First-principles data

Calculations on CsAgC2 (P4/mmm) with DFT (PBEsol) yield a formation energy of 0.4 eV/atom. Calculations on Sn2ZnHgSb4 (I-4, no. 82) (+4.5% shear strain between [110] and [001]) with PBE0 (remark: doubtful: the k-mesh, or the interpolation on it, may be too coarse) yield a calculated band gap of 0.6 eV. As measured, Cu2SiS3 (Cc) has a band gap of 2.56 eV (powder). With DFT (r2SCAN), we obtain for Cu2SiS3 (Imm2) a calculated smallest direct gap of 0.446 eV. With DFT-LDA, we obtain for Rb4KH5 (R-3m) a formation energy of -0.4 eV/atom. With evGW0@r²SCAN, we obtain for TiSiO4 (Cmmm, no. 65) (on the lattice of SnSiO4) a calculated smallest direct gap of 3.067 eV. Calculations on NiAs-type BaO (P6_3/mmc, no. 194) (+2.4% uniaxial strain along [1-100]) with PBEsol+D3(BJ)+SOC yield an energy relative to the unstrained cell of 2.682 meV/atom and a uniaxial stress, positive in tension of 1.882 GPa. Calculations on AlAuS2 (R-3m, no. 166) with r²SCAN+D3(BJ) yield a calculated band gap of 2.0 eV. Calculations on In7As2Sb5 (R3m, no. 160) (+1.5% uniaxial strain along [11-20]) with PET-MAD-S 1.6 (machine-learned potential) (remark: without LO-TO splitting) yield a highest zone-center phonon of 212 cm-1. With optB88-vdW, we obtain for NiF3 (Pm-3m, no. 221) (on the lattice of TiF3) a lowest optical phonon at the zone centre (negative if imaginary) of 103.4 cm⁻¹. Calculations on Cu3W4 (P6/mmm, no. 191) with DFT (PBEsol) yield an elastic constant C33 of 500.3 GPa, an elastic constant C44 of 58.58 GPa, a Poisson's ratio (Hill average) of 0.387, a longitudinal speed of sound in a polycrystal of 4.724 km/s, a transverse speed of sound in a polycrystal of 2.026 km/s and an elastic Debye temperature of 284.9 K. Calculations on SrNa2SiS3Se (Cm) with DFT (PBEsol) yield a formation energy of -1.3 eV/atom. With hybrid DFT (HSE06), we obtain for Mo2Ge (P-31m, no. 162) (remark: doubtful: it relaxed to a cell whose proportions differ from the given one's by over 8%) a lowest optical phonon at the zone centre (negative if imaginary) of 36.93 cm⁻¹. With DFT (PBEsol), we obtain for NiTiSi (P4/nmm, no. 129) a formation energy of -0.8 eV/atom. Calculations on NiPt2Fe (P4/mmm, no. 123) with EAM (force field) (remark: without LO-TO splitting) yield a highest zone-center phonon of 240 cm-1. With DFT (PBEsol), we obtain for LaAuCu2 (R3m) a lowest optical phonon at the zone centre (negative if imaginary) of 79.12 cm⁻¹. With rVV10, we obtain for Fe2LaSi (R-3m, no. 166) a magnetic moment of 0.6 μB/atom.